r²SCAN+rVV10 run on Cs2RbAlCl6 [Fm-3m] finished: volume per atom = 30.9 Å³ per atom
r²SCAN+rVV10 run on BeCO3 [Cc] finished: volume per atom = 10.4 Å³ per atom
r²SCAN+rVV10 run on TaTeSe [P3m1] finished: volume per atom = 24.6 Å³ per atom
GGA-PBEsol run on LaRh2Ge2 [I4/mmm] finished: volume per atom = 18.2 Å³ per atom
r²SCAN run on BaBiO2Br [I4mm] finished: volume per atom = 22.9 Å³ per atom
r²SCAN run on CsCo2VS6 [Cm] finished: volume per atom = 23.5 Å³ per atom
r²SCAN+rVV10 run on LaCuTe2 [P3m1] finished: volume per atom = 30.2 Å³ per atom
r²SCAN+rVV10 run on ferroelectric LiNbO3 finished: volume per atom = 10.5 Å³ per atom; vs measured: volume = 10.62 Å³/atom (293 K, diffraction)
r²SCAN run on Na5LiO2Se [P4/mmm] finished: volume per atom = 19.0 Å³ per atom
r²SCAN+rVV10 run on ordered NaIn0.5Al0.5S2 [I-4] finished: volume per atom = 23.9 Å³ per atom
r²SCAN+rVV10 run on ordered Na0.5Li0.5N3 [P-1] finished: volume per atom = 11.9 Å³ per atom
r²SCAN+rVV10 run on PbSnF4 [Aem2] finished: volume per atom = 16.0 Å³ per atom
r²SCAN+rVV10 run on CsSnH3 [Cm] finished: volume per atom = 24.4 Å³ per atom
r²SCAN+rVV10 run on BiPtI [R-3m] finished: volume per atom = 28.9 Å³ per atom
GGA-PBEsol run on Hf3Mo2ReGe3 [Amm2] finished: volume per atom = 16.5 Å³ per atom
r²SCAN run on NaMgN [Pnma] finished: volume per atom = 12.2 Å³ per atom
r²SCAN+D4 run on monoclinic N2O4 [P21/c] finished: volume per atom = 12.7 Å³ per atom; vs measured: volume = 13.54 Å³/atom (228 K, diffraction)
r²SCAN run on Na2CaO [P4/nmm] finished: volume per atom = 24.0 Å³ per atom
r²SCAN run on CaBiH [P4/nmm] finished: volume per atom = 24.4 Å³ per atom
r²SCAN run on TiMo5P2 [I222] finished: volume per atom = 14.6 Å³ per atom
r²SCAN+rVV10 run on TlGa2AsSe6 [P1] finished: volume per atom = 26.6 Å³ per atom
r²SCAN+rVV10 run on AgGaTe2 [I-42d] finished: volume per atom = 30.1 Å³ per atom; vs measured: volume = 29.51 Å³/atom (diffraction)
r²SCAN run on LaRh6Si4 [P-6m2] finished: volume per atom = 14.8 Å³ per atom
vdW-DF-cx run on BiAsF6 [R3] finished: volume per atom = 18.2 Å³ per atom